Calculated properties

Formula & Space group & System & Method & Result & measured \\
\hline
orthorhombic Cu2O3Sr & Cmmm, #65 & - & DFT-r2SCAN & cell length a 3.927 Å; cell parameter along the b axis 11.47 Å; c 3.513 Å; calculated density 5.514 g/cc; average nearest-neighbor distance 2.013 Å & a = 3.931, b = 11.563, c = 3.493 Å (powder, diffraction, on the paper's own axes) \\
tetragonal HfMoPdTi & P4mm, #99 & +1.2% biaxial strain parallel to (001) & DFT-r2SCAN & cell length a 3.288 Å; c 6.329 Å; calculated density 10.40 g/cc; average nearest-neighbor distance 2.781 Å; shortest center-to-vertex distance in the Hf coordination polyhedron 2.841 Å; longest Hf bond length in the first coordination shell 3.288 Å & - \\
Ti3Nb2V2N7 & R3m & at 10 GPa & DFT-r2SCAN & cell length a 2.967 Å; c 51.42 Å; calculated density 6.725 g/cc; average nearest-neighbor distance 2.086 Å; shortest center-to-vertex distance in the Nb coordination polyhedron 2.175 Å; longest Nb bond length in the first coordination shell 2.192 Å & - \\
orthorhombic Co2Pt & Cmcm, #63 & parallel spins & DFT-PBEsol & cell length a 7.855 Å; cell parameter along the b axis 4.455 Å; c 4.146 Å; calculated density 14.33 g/cc; average nearest-neighbor distance 2.519 Å & - \\
trigonal ordered In0.5Ga0.5As & P3m1, #156 & - & DFT-r2SCAN & cell length a 4.150 Å; c 20.61 Å; calculated density 5.421 g/cc; average nearest-neighbor distance 2.523 Å; shortest center-to-vertex distance in the In coordination polyhedron 2.589 Å; longest In bond length in the first coordination shell 2.649 Å & - \\
monoclinic N3W2Zr2 & C2/m, #12 & - & DFT-r2SCAN & cell length a 10.80 Å; cell parameter along the b axis 3.088 Å; c 5.481 Å; calculated density 11.35 g/cc; average nearest-neighbor distance 2.176 Å; conventional-cell β 108.6 deg & - \\
Rb3KMg2Pb2 & Pm & - & DFT-r2SCAN & cell length a 7.243 Å; cell parameter along the b axis 6.693 Å; c 7.350 Å; calculated density 3.646 g/cc; average nearest-neighbor distance 3.368 Å; conventional-cell β 104.2 deg & - \\
rhombohedral Cu2NiSn4 & R-3m, #166 & -1.5% biaxial strain parallel to (0001) & DFT-r2SCAN & cell length a 4.144 Å; c 27.04 Å; calculated density 8.181 g/cc; average nearest-neighbor distance 2.578 Å; shortest center-to-vertex distance in the Ni coordination polyhedron 2.505 Å; longest Ni bond length in the first coordination shell 2.637 Å & - \\
orthorhombic nickel monosilicide (NiSi) & Pmmn, #59 & - & DFT-r2SCAN & cell length a 2.968 Å; cell parameter along the b axis 3.267 Å; c 4.668 Å; calculated density 6.368 g/cc; average nearest-neighbor distance 2.333 Å; shortest center-to-vertex distance in the Ni coordination polyhedron 2.333 Å & a = 3.021 Å (synchrotron powder XRD, on the paper's own axes); NiSi (orthorhombic, Pnma): density = 5.92 g/cm³ (theoretical density) \\
orthorhombic copper germanium sulfide (Cu2GeS3) & Imm2, #44 & at 10 GPa & DFT-r2SCAN & cell length a 3.611 Å; cell parameter along the b axis 10.77 Å; c 5.123 Å; calculated density 4.933 g/cc; average nearest-neighbor distance 2.181 Å; shortest center-to-vertex distance in the S coordination polyhedron 2.160 Å & Cu2GeS3 (cubic, F-43m) at ambient pressure: density = 4.45 g/cm³ (experimental, not X-ray) \\
ScGaAl2O6 & P-3m1 & +3% uniaxial strain along [0001] & DFT-r2SCAN & cell length a 3.119 Å; c 12.01 Å; calculated density 4.343 g/cc; average nearest-neighbor distance 1.918 Å; shortest center-to-vertex distance in the O coordination polyhedron 1.801 Å; longest O bond length in the first coordination shell 2.112 Å & - \\
SrCu2O2 & I41/amd & +2.25% uniaxial strain along [110] & DFT-HSE06 & cell length a 5.540 Å; c 9.781 Å; calculated density 5.462 g/cc; average nearest-neighbor distance 1.966 Å; shortest center-to-vertex distance in the O coordination polyhedron 1.845 Å; longest O bond length in the first coordination shell 1.845 Å & unstrained SrCu2O2 (I41/amd): a = 5.469, c = 9.826 Å (powder), density = 5.54 g/cm³ (single crystal, X-ray density, X-ray diffraction) \\
trigonal Au2In2Sb & P-3m1, #164 & +1% biaxial strain parallel to (0001) & DFT-r2SCAN & cell length a 4.505 Å; c 6.888 Å; calculated density 10.23 g/cc; average nearest-neighbor distance 2.820 Å; shortest center-to-vertex distance in the Au coordination polyhedron 2.776 Å & - \\
rhombohedral Cd2Te7Zn5 & R3m, #160 & - & DFT-r2SCAN & cell length a 4.403 Å; c 76.04 Å; calculated density 5.639 g/cc; average nearest-neighbor distance 2.669 Å; shortest center-to-vertex distance in the Te coordination polyhedron 2.641 Å; longest Te bond length in the first coordination shell 2.821 Å & - \\
K4Li2AlGaP4 & I222 & at 6 GPa & DFT-HSE06 & cell length a 5.878 Å; cell parameter along the b axis 5.864 Å; c 14.02 Å; calculated density 2.687 g/cc; average nearest-neighbor distance 2.662 Å; shortest center-to-vertex distance in the Ga coordination polyhedron 2.389 Å & - \\
hexagonal In3PtSn2Sr3 & P-62m, #189 & +0.5% [0001] uniaxial strain & DFT-r2SCAN & cell length a 7.808 Å; c 4.754 Å; calculated density 6.880 g/cc; average nearest-neighbor distance 3.060 Å; shortest center-to-vertex distance in the Pt coordination polyhedron 2.976 Å; longest Pt bond length in the first coordination shell 3.154 Å & - \\
orthorhombic B4VW & Pmmm, #47 & +2% [100] uniaxial strain & DFT-r2SCAN & cell length a 3.089 Å; cell parameter along the b axis 3.104 Å; c 5.232 Å; calculated density 9.202 g/cc; average nearest-neighbor distance 1.935 Å; shortest center-to-vertex distance in the W coordination polyhedron 2.350 Å & - \\
carbon tetrafluoride phase II & - & at 1 GPa & HSE06+D3 & cell length a 8.295 Å; cell parameter along the b axis 4.150 Å; c 8.068 Å; calculated density 2.408 g/cc; average nearest-neighbor distance 1.325 Å; shortest center-to-vertex distance in the F coordination polyhedron 1.324 Å & CF4 (C2/c): a = 8.435, b = 4.32, c = 8.48 Å (diffraction, on the paper's own axes) \\
PdAg5 & Cmmm & - & DFT-r2SCAN & cell length a 4.104 Å; cell parameter along the b axis 12.13 Å; c 4.064 Å; calculated density 10.60 g/cc; average nearest-neighbor distance 2.852 Å & - \\
CsCl-type magnesium oxide & - & at 4 GPa & DFT-HSE06 & cell length a 2.598 Å; calculated density 3.815 g/cc; average nearest-neighbor distance 2.250 Å; shortest center-to-vertex distance in the Mg coordination polyhedron 2.250 Å; longest Mg bond length in the first coordination shell 2.250 Å; volume strain ε_V -2.364 % & MgO (magnesia, Fm-3m) at ambient pressure: density = 3.58 g/cm³ \\
2H-tantalum disulfide & - & - & r2SCAN+D3(BJ) & cell length a 3.319 Å; c 12.10 Å; calculated density 7.050 g/cc; average nearest-neighbor distance 2.466 Å; shortest center-to-vertex distance in the S coordination polyhedron 2.466 Å; longest S bond length in the first coordination shell 2.466 Å & a = 3.317, c = 12.11 Å (powder XRD), density = 6.86 g/cm³ (hexagonal) \\
tetragonal CCrN4Ti4 & I4mm, #107 & - & DFT-PBEsol & cell length a 2.973 Å; c 20.99 Å; calculated density 5.578 g/cc; average nearest-neighbor distance 2.065 Å & - \\
tetragonal Au2Cd2ScY & P4/mmm, #123 & -3% biaxial strain parallel to (110) & DFT-r2SCAN & cell length a 3.671 Å; c 8.993 Å; calculated density 10.32 g/cc; average nearest-neighbor distance 2.919 Å; shortest center-to-vertex distance in the Au coordination polyhedron 2.905 Å; longest Au bond length in the first coordination shell 3.671 Å & - \\
monoclinic Al5Ni3Pt2 & P2/m, #10 & - & DFT-r2SCAN & cell length a 6.511 Å; cell parameter along the b axis 2.995 Å; c 6.570 Å; calculated density 9.087 g/cc; average nearest-neighbor distance 2.515 Å; conventional-cell β 90.82 deg & - \\
tetragonal BaLi2Nb2O7 & I4/mmm, #139 & - & DFT-r2SCAN & cell length a 4.002 Å; c 17.91 Å; calculated density 5.198 g/cc; average nearest-neighbor distance 2.043 Å & - \\
SnPt3S4Se4 & P3m1 & - & r2SCAN+D3(BJ) & cell length a 3.661 Å; c 21.80 Å; calculated density 7.536 g/cc; average nearest-neighbor distance 2.495 Å; shortest center-to-vertex distance in the S coordination polyhedron 2.412 Å; longest S bond length in the first coordination shell 2.572 Å & - \\
hexagonal Ni3Sn & P63/mmc, #194 & +3% [11-20] uniaxial strain & DFT-r2SCAN & cell length a 5.249 Å; c 4.179 Å; calculated density 9.629 g/cc; average nearest-neighbor distance 2.538 Å; shortest center-to-vertex distance in the Ni coordination polyhedron 2.510 Å; longest Ni bond length in the first coordination shell 2.841 Å & unstrained Ni3Sn (LT, Mg3Cd type, P63/mmc): a = 5.296 Å (XRD) \\
delafossite PdCoO2 & R-3m & - & DFT-r2SCAN & cell length a 2.830 Å; c 17.77 Å; calculated density 7.980 g/cc; average nearest-neighbor distance 1.922 Å & a = 2.83, c = 17.743 Å (delafossite) \\
LiAgAl2Sn2Se8 & Imm2 & +1% uniaxial strain along [001] & DFT-r2SCAN & cell length a 7.618 Å; cell parameter along the b axis 7.881 Å; c 11.05 Å; calculated density 5.194 g/cc; average nearest-neighbor distance 2.583 Å; shortest center-to-vertex distance in the Ag coordination polyhedron 2.554 Å & - \\
orthorhombic ordered Ta3Al0.5Ga0.5 & Amm2, #38 & - & DFT-r2SCAN & cell length a 4.662 Å; cell parameter along the b axis 6.211 Å; c 9.536 Å; calculated density 14.22 g/cc; average nearest-neighbor distance 2.775 Å & - \\
InAlPAs & P3m1 & -3% uniaxial strain along [1-100] & DFT-HSE06 & cell length a 3.991 Å; c 6.765 Å; calculated density 4.319 g/cc; average nearest-neighbor distance 2.456 Å; shortest center-to-vertex distance in the As coordination polyhedron 2.449 Å; longest As bond length in the first coordination shell 2.561 Å & - \\
monoclinic ordered ScTa0.75Nb0.25O4 & C2, #5 & - & DFT-r2SCAN & cell length a 9.592 Å; cell parameter along the b axis 11.40 Å; c 7.029 Å; calculated density 6.322 g/cc; average nearest-neighbor distance 1.949 Å; conventional-cell β 132.9 deg & - \\